{"formula": "NiZnAs", "sg": "F-43m", "xc": "r2SCAN", "lattice constant a [Å]": 5.618, "density [g/cm³]": 7.455, "mean distance to the nearest neighbour [Å]": 2.433, "shortest distance from Ni to another atom [Å]": 2.433}
{"formula": "Sc4CdCu2Zn", "sg": "R-3m", "case": "+0.75% biaxial strain in the (0001) plane", "xc": "r2SCAN", "lattice constant a [Å]": 4.754, "lattice constant c [Å]": 23.05, "density [g/cm³]": 5.354, "mean distance to the nearest neighbour [Å]": 2.823, "shortest distance from Cd to its first shell of neighbours [Å]": 2.940, "longest distance from Cd to its first shell of neighbours [Å]": 3.329}
{"formula": "ordered AlSb₀.₅P₀.₅", "sg": "I-42d", "xc": "HSE06", "lattice constant a [Å]": 10.00, "lattice constant c [Å]": 8.249, "density [g/cm³]": 3.328, "mean distance to the nearest neighbour [Å]": 2.453, "shortest distance from Al to its first shell of neighbours [Å]": 2.399, "longest distance from Al to its first shell of neighbours [Å]": 2.624}
{"formula": "TiSnS₂Se₂", "sg": "Cm", "xc": "r²SCAN+D3(BJ)", "lattice constant a [Å]": 13.53, "lattice constant b [Å]": 3.596, "lattice constant c [Å]": 6.403, "density [g/cm³]": 4.676, "mean distance to the nearest neighbour [Å]": 2.512, "β of the conventional cell [°]": 117.6}
{"formula": "La₆Cr₆P₁₇", "sg": "Fmm2", "xc": "PBE", "lattice constant a [Å]": 14.69, "lattice constant b [Å]": 14.70, "lattice constant c [Å]": 10.64}
{"formula": "α′-Ga₂S₃", "sg": "Cc", "case": "ε_biax = +1.2% in the (001) plane", "xc": "HSE06", "lattice constant a [Å]": 11.41, "lattice constant b [Å]": 6.546, "lattice constant c [Å]": 7.062, "density [g/cm³]": 3.475, "mean distance to the nearest neighbour [Å]": 2.249, "shortest distance from Ga to its first shell of neighbours [Å]": 2.204, "experiment": "Ga2S3 (Cc): a = 11.121, b = 6.409, c = 7.012 Å (powder, synchrotron X-ray diffraction, on the paper's own axes); unstrained Ga2S3 (α, monoclinic, Cc): density = 3.74 g/cm³"}
{"formula": "Sr2TaNO3", "sg": "Immm", "case": "at 2 GPa", "xc": "HSE06", "lattice constant a [Å]": 3.987, "lattice constant b [Å]": 4.037, "lattice constant c [Å]": 12.59, "density [g/cm³]": 6.856, "mean distance to the nearest neighbour [Å]": 2.133, "shortest distance from Sr to its first shell of neighbours [Å]": 2.442}
{"formula": "Rb₄NaAgLi₂Te₄", "sg": "I-42m", "xc": "PBEsol", "lattice constant a [Å]": 7.002, "lattice constant c [Å]": 16.02, "density [g/cm³]": 4.215, "mean distance to the nearest neighbour [Å]": 3.139}